formula  symmetry  case  expt.  functional  remark  result
ferric niobate  F222  -  FeNbO4 (phase not stated): band gap = 2.05 eV (indirect, photoelectrolysis quantum efficiency)  HSE06  -  calculated largest gap near E_F 2.772 eV; calculated electronic gap between occupied and empty levels 2.772 eV; maximum spin magnetic moment on a single atom 4.005 Bohr magnetons
laitakarite (Bi4Se3)  R-3m  Sn substituting for Bi (6-fold site), 1 in 16  -  r2SCAN+D3(BJ)  -  calculated largest gap near E_F 0.210 eV; calculated electronic gap between occupied and empty levels 0.000 eV
WMoSeTe₃  P3m1  -  -  RPBE  -  calculated largest gap near E_F 0.698 eV; calculated electronic gap between occupied and empty levels 0.698 eV
zinc silicon nitride  R3m  neutral nitrogen self-interstitial, 28-atom supercell  -  RPBE+D3  -  calculated largest gap near E_F 1.371 eV; calculated electronic gap between occupied and empty levels 0.000 eV
InGa3Se2S2  P3m1  neutral Se vacancy (site 1 of 2), 32-atom cell  -  PBE+D3(BJ)  -  calculated largest gap near E_F 0.305 eV; calculated electronic gap between occupied and empty levels 0.305 eV
Ga₃Al₃As₅Sb  P3m1  -  -  HSEsol  -  calculated largest gap near E_F 0.483 eV; calculated electronic gap between occupied and empty levels 0.483 eV
Sc3InAlN5  Cm  -  -  r2SCAN  -  calculated largest gap near E_F 1.316 eV; calculated electronic gap between occupied and empty levels 1.316 eV
InGa5Te6  Cm  neutral In-on-Ga antisite (site 2 of 5), 36-atom cell  -  optB88-vdW  -  calculated largest gap near E_F 0.610 eV; calculated electronic gap between occupied and empty levels 0.610 eV
Ba3AlAs3  Cmce  Sr substituting for Ba (7-fold site), 1 in 12  -  HSE06@PBE  -  calculated largest gap near E_F 1.232 eV; calculated electronic gap between occupied and empty levels 1.232 eV
Sn₂GeSi₃N₈  C2  neutral antisite germanium on the tin sublattice, 28-atom supercell  -  r2SCAN  -  calculated largest gap near E_F 2.050 eV; calculated electronic gap between occupied and empty levels 2.050 eV
MgZnO₂  Cm  -  MgZnO2 (alloy, P63mc): band gap = 4.5 eV (film)  B3LYP  -  calculated largest gap near E_F 3.857 eV; calculated electronic gap between occupied and empty levels 3.857 eV
HfSnS4  Imma  -  -  PBE  -  calculated largest gap near E_F 0.352 eV; calculated electronic gap between occupied and empty levels 0.352 eV
rutile GeO2  P42/mnm  neutral O vacancy, 24-atom cell  undoped GeO2 (rutile, P42/mnm): band gap = 4.68 eV (10 K, optical absorption)  PBE  -  calculated largest gap near E_F 1.337 eV; calculated electronic gap between occupied and empty levels 1.337 eV
PbSn₃O₈  Cmmm  -  -  r2SCAN  -  calculated largest gap near E_F 0.871 eV; calculated electronic gap between occupied and empty levels 0.871 eV
MgCd₃Zn₄O₈  P3m1  -  -  PBE+D3(BJ)  -  calculated largest gap near E_F 0.450 eV; calculated electronic gap between occupied and empty levels 0.450 eV
Li3Sb  Fm-3m  neutral Li vacancy (next to 4 Li and 4 Sb), 32-atom cell  undoped Li3Sb (β, Fm-3m): band gap = 1.25 eV  PBE0  doubtful: the k-mesh, or the interpolation on it, may be too coarse  calculated largest gap near E_F 1.269 eV
Ga₄AlAs₅  R3m  neutral arsenic vacancy (site 4 of 5), 30-atom supercell  Al0.2Ga0.8As (alloy, F-43m): band gap = 1.7 eV (film, host layers of quantum well solar cell)  PBE  doubtful  calculated largest gap near E_F 0.324 eV
beta-trisilicon tetranitride  -  indium substitutional on silicon, 1 out of 12  undoped Si3N4 (amorphous): band gap = 5.0 eV (298 K)  r2SCAN  doubtful: the moment doesn't fit the electron count, so bands are partly filled on this k-mesh  calculated largest gap near E_F 4.508 eV; calculated electronic gap between occupied and empty levels 0.000 eV
rubidium perrhenate  C2/c  technetium substitutional on rhenium, 1 out of 4  -  HSEsol  -  calculated largest gap near E_F 5.114 eV; calculated electronic gap between occupied and empty levels 5.114 eV
Ga₂S₂Te  I4₁md  arsenic substitutional on tellurium, dopant: As, 25%  -  B3LYP  doubtful  calculated largest gap near E_F 1.742 eV
SnSi₅C₆  C2  neutral antisite silicon on the carbon sublattice (site 3 of 3), 36-atom supercell  -  PBE  -  calculated largest gap near E_F 0.880 eV; calculated electronic gap between occupied and empty levels 0.880 eV
TaNbO₅  Pm  neutral oxygen vacancy (next to 1 Nb and 1 Ta), biaxially strained by +2.4% in the (001) plane (ordered-cell indices), supercell of 28 atoms  -  HSE06@PBE  -  calculated largest gap near E_F 2.604 eV; calculated electronic gap between occupied and empty levels 0.913 eV
MoSTe  Cm  -  -  LDA  -  calculated largest gap near E_F 0.295 eV; calculated electronic gap between occupied and empty levels 0.295 eV
Mg2STe  Cm  Bi substituting for Te (site 1 of 2), 25% Bi  -  PW91  -  calculated largest gap near E_F 0.736 eV; calculated electronic gap between occupied and empty levels 0.000 eV